Computed values

CuAlTeS (Cc); r2SCAN; calculated smallest same-k valence-to-conduction gap with SOC 1.80 eV
Tl2SnS3 (C2/m); r²SCAN+rVV10; calculated smallest same-k valence-to-conduction gap with SOC 1.08 eV [expt.: band gap 1.44 eV (monoclinic)]
SrAlTaO5 (C2/c); r2SCAN; calculated smallest same-k valence-to-conduction gap with SOC 4.46 eV
ordered W0.5Mo0.5Se2 (Cmm2); r²SCAN+rVV10; calculated smallest same-k valence-to-conduction gap with SOC 1.32 eV [expt.: W0.5Mo0.5Se2 (alloy, P63/mmc): smallest direct gap 1.6 eV (80 K, reflectance)]
In2HfF6 (P-3m1); r²SCAN+rVV10; calculated smallest same-k valence-to-conduction gap with SOC 2.08 eV
ThNCl (P4/nmm); r2SCAN; calculated smallest same-k valence-to-conduction gap with SOC 3.11 eV
BaPb2BrF5 (P4/nmm); r2SCAN; calculated smallest same-k valence-to-conduction gap with SOC 3.59 eV
AuGaO2 (P63/mmc); r2SCAN; calculated smallest same-k valence-to-conduction gap with SOC 1.85 eV
BaTe2 (I4/mcm); r²SCAN+rVV10; calculated smallest same-k valence-to-conduction gap with SOC 1.43 eV
CaSnF6 (R-3); r2SCAN; calculated smallest same-k valence-to-conduction gap with SOC 6.69 eV
CaHf(BO3)2 (R-3); r2SCAN; calculated smallest same-k valence-to-conduction gap with SOC 5.69 eV
fischesserite (Ag3AuSe2); r2SCAN; calculated smallest same-k valence-to-conduction gap with SOC 0.45 eV [expt.: band gap 0.9 eV (powder, diffuse reflectance)]